First-principles data

We ran PBEsol on ZnIn2Se4 [I-4] (+1.5% biaxial strain in the (001) plane) (remark: doubtful) and found that its average ε_∞ is 8.168 and its polarization-averaged long-wavelength refractive index is 2.858. In experiments on ZnIn2Se4 (I-4), the electronic permittivity is 6.84 (film, nanostructure, transmittance and reflectance).

We ran PBE+D3(BJ) on rock-salt indium monoselenide [Fm-3m] and found that its compression modulus is 56 GPa. Experimentally, InSe (Fm-3m) has a bulk modulus of 51.2 GPa (rock-salt, high-pressure phase, equation of state extrapolated to zero pressure, powder XRD).

When HfNbTi2Si4 [Pmmm] ((001) biaxial strain, ε_∥ = +2%, ε_⊥ = 0) is calculated with PBEsol (remark: doubtful), the elastic strain energy is 10.07 meV per atom.

We ran HSE06 on MgGeSn2O6 [R3] and found that its calculated E_g^dir is 3.249 eV.

When Cs2Sn4Cl5Br5 [Cm] is calculated with PBE, the conduction-band effective mass is 0.64 mₑ.

When rock-salt lead telluride (+2.4% axial strain in the [001] direction) is calculated with PBE0@PBE, the calculated E_g^dir is 1.607 eV. As measured, unstrained PbTe (rocksalt, Fm-3m) has a smallest direct gap of 0.32 eV (300 K, direct).

When SiC3 [P-6m2] is calculated with revPBE+D3(BJ), the calculated band gap E_g is 0.00 eV.

When a two-dimensional crystal of As4P3I3 is calculated with PBE, the calculated band gap E_g is 0.39 eV.